r2SCAN meta-GGA gives a (112)-oriented surface of triclinic KAg<sub>15</sub>Al<sub>16</sub>Te<sub>8</sub>Se<sub>24</sub> [P1, #1] (remark: perhaps lowered by a distortion) an E<sub>surf</sub> of 0.39 J/m2.
r2SCAN+rVV10 predicts that Ag2SnTe2Se [Cmc21] has a bulk modulus B<sub>0</sub> of 45 GPa.
r2SCAN+rVV10 gives tetragonal Ga<sub>4</sub>Bi<sub>3</sub>As [I-42m, #121] a volume per atom of 29.0 Å³ per atom.
HSE06 hybrid DFT predicts that half-Heusler ZrCoSb [F-43m] has a computed smallest direct band-gap energy E<sub>g</sub>,dir of 2.53 eV and a computed band-gap energy (incl. SOC) of 1.55 eV.
In experiments on WO2 (P21/c), the volume is 11.09 Å³/atom (diffraction). r2SCAN meta-GGA gives monoclinic WO<sub>2</sub> [P2<sub>1</sub>/c, #14] a volume per atom of 11.1 Å³ per atom.
derived from HSE06, and from the study of doping limits (r2SCAN, against HSE06's band edges) predicts that orthorhombic NaGe<sub>3</sub>P<sub>3</sub> [Pmc2<sub>1</sub>, #26] has a width of the Fermi-level window between the doping limits of 1.02 eV.
r2SCAN meta-GGA predicts that the (100) surface of Hf15NbO32 [P1] has an E<sub>surf</sub> of 1.44 J/m2.
RPA, on RPBE's structures gives a (100)-oriented surface of cubic PtSbTe [P2<sub>1</sub>3, #198] (sites: 1) a RPA adsorption energy of O of 1.49 eV, a CO adsorption energy (RPA) of -0.32 eV and a ΔE_O* − ΔE_CO* at the RPA level of 1.81 eV.
r2SCAN0 predicts that Ca23MnHf4O32 [Cmmm] (remark: the magnetic order is undecided) has a magnetic moment of 0.08 μB/atom.
r2SCAN meta-GGA predicts that a (40-1)-oriented surface of monoclinic In<sub>3</sub>Se<sub>2</sub>S<sub>2</sub> [C2/m, #12] has a work function φ of 4.33 eV.
r2SCAN+rVV10 gives rhombohedral CaMgS<sub>2</sub> [R-3m, #166] a theoretical density of 2.66 g/cc, an energy relative to competing phases of 27 meV/atom and a cohesive energy of 4.61 eV/atom.
RPBE gives a (10-1)-oriented surface of monoclinic RbMn<sub>4</sub>O<sub>8</sub> [C2/m, #12] (remark: on (10−1), next to Mn) a RPBE energy of O<sub>2</sub> fragments coadsorbed on neighboring sites of -0.75 eV.